Calculated properties

Cr1 Li2 O4 Rb1 (space group #121), antiferromagnetic order between adjacent (110) planes by LDA+U -> net magnetic moment μ 0.0 μB/atom
H6 Mg1 V1 (space group #166) by PBEsol -> net magnetic moment μ 0.0 μB/atom
As8 Au4 Ba1 Sr5 Zn4 (space group #12), at 2 GPa by r2SCAN -> lattice parameter a 32.16 Å, unit-cell edge length b 4.385 Å, c-axis length 7.590 Å, crystallographic density Dx 7.101 g/cm3, average nearest-neighbor distance 2.713 Å, minimum distance from Au to its nearest neighbors 2.506 Å
C4H6O2S2 (space group #2) by PBEsol (remark: doubtful) -> hole effective mass (harmonic mean over directions) 6.022 m_0
Cu1 Ge2 Pt1 Sr1 (space group #119) by MACE-MPA-0 (machine-learned potential) -> V/N 20 A^3/atom
SiO2 (silica) (space group #182), -1% [1-100] uniaxial strain by HSE06 -> calculated lowest direct band-gap energy E_dir 7.384 eV, strain energy per atom 0.617 meV/atom, uniaxial tensile stress (negative in compression) -0.786 GPa; vs lab value: unstrained SiO2 (P42/mnm): optical gap 8.75 eV (single crystal, 290 K, optical absorption threshold)
Au3 Ga1 La4 (space group #25) by mBEEF -> N(E) within ~0.2 eV of EF 0.846 states/eV per atom
MgAg2MnO4 (space group P2/m), -2.25% biaxial strain in the (001) plane by HSE06 -> net magnetic moment μ 0.4 μB/atom
Bi1 Ge2 Sc3 Te8 (space group #6), +1.5% [010] uniaxial strain by LDA -> calculated energy band gap 0.0 eV
Co1 Fe1 O4 (space group #44) by MACE-MPA-0 (machine-learned potential) -> G_VRH 51.72 GPa, Young's modulus E in the Hill approximation 135.1 GPa, Poisson's ratio (Voigt–Reuss–Hill average) 0.306, longitudinal wave velocity of the polycrystalline aggregate 6.085 km s⁻¹, polycrystalline transverse sound velocity 3.218 km s⁻¹, Debye temperature ΘD from the average sound velocity 498.6 K
MgMn3SSe3 (space group P3m1) by PBEsol -> V/N 24 A^3/atom
OF2 (oxygen difluoride) (space group #136) by vdW-DF3-opt2 -> V/N 13 A^3/atom
Fe1 Pt1 Se4 (space group #14) by PBEsol+DMFT -> max. long-lived d moment (PM state) 0.424 Bohr magnetons, instantaneous d-shell moment (maximum over sites) 1.704 Bohr magnetons, mass enhancement factor 1.248
Mg3HfTi2Cu6 (space group Cmmm) by r2SCAN -> crystallographic density Dx 6.582 g/cm3, average nearest-neighbor distance 2.656 Å, lattice parameter a 4.367 Å, unit-cell edge length b 13.11 Å, c-axis length 6.419 Å, average distance from the Cu site to its first coordination shell 2.865 Å
ordered Hf0.5Ti1.5Ge (space group #164) by r2SCAN -> calculated energy band gap 0.0 eV
MgGa2Se4 (magnesium gallium selenide) (space group #111) by MS-B86bl -> effective mass of electrons 0.18 m_0
In2 O7 Ti2 (space group #12) by PBEsol -> effective mass of electrons 0.82 m_0
Bi3 Se4 (space group #166), +1% [0001] uniaxial strain by r²SCAN+D3(BJ) -> mean lateral strain ε_lat -0.198 %
Ba3V2O7 (space group I4/mmm), spins ferromagnetic by r2SCAN -> N(E) within ~0.4 eV of EF 0.320 states/eV per atom, spin polarization near the Fermi level 97.92 %, largest atomic spin magnetic moment 1.040 Bohr magnetons
Fe2 Ni3 Pt2 (space group #65) by PBEsol -> N(E) within ~0.2 eV of EF 1.215 states/eV per atom, spin polarization near the Fermi level -41.83 %, largest atomic spin magnetic moment 2.564 Bohr magnetons
B2 Co1 Mn1 (space group #26), at 4 GPa by PBEsol -> net magnetic moment μ 0.5 μB/atom; vs lab value: Co0.5Mn0.5B (alloy, Pnma) at ambient pressure: saturation moment per atom 0.4245 μB (VSM)
Mg2 Se4 Sn1 (space group #227), -0.8% (001) biaxial strain by MS0 -> strain energy per atom 0.814 meV/atom, mean in-plane stress (negative in compression) -0.586 GPa
Ag1 In1 O8 S2 (space group #12) by PBEsol -> onset of the high-absorption region (α ≥ 10/μm) 5.218 eV, reflectivity at 589 nm 8.403 %, index of refraction at 589 nm 1.816, optical extinction coefficient at a wavelength of 589 nm 0.000, index of refraction at 193 nm 2.033, optical extinction coefficient at a wavelength of 193 nm 0.401
anatase titanium dioxide (space group #141), applied [001]–[100] shear of +1.12% by GFN1-xTB (tight binding) (remark: doubtful) -> effective mass of electrons 1.06 m_0; vs lab value: unstrained TiO2 (anatase, I41/amd): electron mass 1 m_e (smallest effective mass, slightly oxygen-deficient)